- Cd2OS (No. 156), neutral cadmium monovacancy (next to 3 O and 1 S), calculated in a cell of 36 atoms: DFT-LDA (remark: doubtful) total magnetic moment per cell 0.002 Bohr magnetons
- HfSn3S5Se3 (Pm), Bi substituting for Sn (site 2 of 3), 1 in 9: rVV10 (remark: doubtful: the moment doesn't fit the electron count, so bands are partly filled on this k-mesh) total magnetic moment per cell 0.769 Bohr magnetons, maximum spin magnetic moment on a single atom 0.060 Bohr magnetons
- BaTiP2O8 (No. 147): r²SCAN (remark: doubtful) average electron effective mass 3.75 m0
- Na2Cu2CrTe4(010) slab (No. 12), 4.0 Å thick film: r²SCAN total magnetic moment per atom 0.22 μB per atom
- WMoRhAl5 (No. 123): r²SCAN lattice parameter a 3.822 Å, c lattice constant 8.110 Å
- scheelite-type SrCrO4, substitutional molybdenum on the chromium site, 1 in every 4 substituted: DD-RSH-CAM computed largest Eg near the Fermi energy 6.076 eV, computed electronic gap between occupied and empty levels 6.076 eV; vs lab value: undoped SrCrO4 (monazite-type, P21/c): band gap = 2.45 eV (optical absorption)
- Sr2Pd4SnSb3 (P-4m2), neutral Sr interstitial, 30-atom cell: rMS-RPBEl density of states within about 0.4 eV of the Fermi energy 0.439 states/eV per atom
- Ce2SeF4(10-11) slab (No. 166), 10.5 Å thick film: GGA-PBEsol average nearest-neighbor distance ⟨dNN⟩ 2.462 Å, film thickness measured between the outermost atomic centers 9.922 Å, minimum distance between any two atoms 2.307 Å
- TiVAl2(100) slab (No. 139), 5.8 Å thick film: r²SCAN+SOC (remark: doubtful: the cells may be in different spin or electronic states, so their differences needn't come from the stated change) surface energy 1.76 J/m2
- HfTi2VSe8, Cl substituting for Se (next to 1 Hf and 2 Ti) in a sheet, 1 in 16: HSE (remark: doubtful: this k-mesh is coarse for a metal) E_vac − EF 6.21 eV
- Nb3WSeTe7 (Cm): optB88-vdW density of states within about 0.4 eV of the Fermi energy 0.650 states/eV per atom
- Nb4SiBi2, thin (100)-oriented layer, thickness: approx. 10 Å, indexing: ordered cell, substitution: V for outermost Nb: r²SCAN total magnetic moment per atom 0.25 μB per atom